First-principles data

formula & symmetry & system & lab value & method & remark & volume per atom [A^3/atom] \\
\hline
Ta4AgPd5 & #65 & - & - & r²SCAN & - & 16.1 \\
MoIr5 & Cmmm & at 16 GPa & - & PET-OMat-S (machine-learned potential) & - & 14.0 \\
HfPd6Cd & #123 & - & - & rMS-RPBEl & - & 15.8 \\
LaNiAl3 & #107 & - & - & optB88-vdW & - & 19.4 \\
K2TlPBr6 & #148 & - & - & GGA-PBEsol & - & 34.7 \\
BeCdSeTe & Pmm2 & - & - & PET-OMAD-S (machine-learned potential) & - & 24.8 \\
CaP2 & P21/m & - & - & LDA & - & 19.1 \\
Sc2ZnO4 & R3m & at 8 GPa & - & PET-OMat-S (machine-learned potential) & - & 12.0 \\
CoCu2In2 & #156 & - & - & HSE & doubtful & 17.1 \\
Cd2ZnTe3 & #44 & - & - & PET-OMAD-S (machine-learned potential) & - & 32.0 \\
rock-salt scandium monosulfide & #225 & -2.25% uniaxial strain along [001] & unstrained ScS (Fm-3m): volume 17.23 Å³/atom (diffraction) & LAK & - & 17.9 \\
InGaP2 & #160 & - & - & r²SCAN & - & 23.0 \\
CCl4 & I-42m & - & - & r2SCAN+D3(BJ) & - & 25.2 \\
ScInZn2Rh2O8 & #12 & - & - & MACE-MPA-0 (machine-learned potential) & - & 12.1 \\
RuAu & #129 & - & - & GGA-PBEsol & - & 15.2 \\
Cd2HgZnSe4 & #8 & - & - & Stillinger-Weber (force field) & - & 26.5 \\
Cd4SSe2Te & #8 & - & - & Stillinger-Weber (force field) & - & 28.4 \\
Y2IrCuC & #123 & - & - & r²SCAN & - & 18.8 \\
TlAlPAs & #156 & - & - & WC & - & 25.4 \\
IrPS & #198 & +3.6% uniaxial strain along [001] & - & HSE03 & - & 15.4 \\
AgAuAl2Se4 & #82 & - & - & r²SCAN & - & 24.4 \\
CsCuC2 & #123 & - & - & SCAN & - & 28.1 \\
Ba4AsBr5 & #71 & - & - & GGA-PBEsol & - & 38.8 \\
RuCu2Al & #216 & - & - & GGA-PBEsol & - & 12.5 \\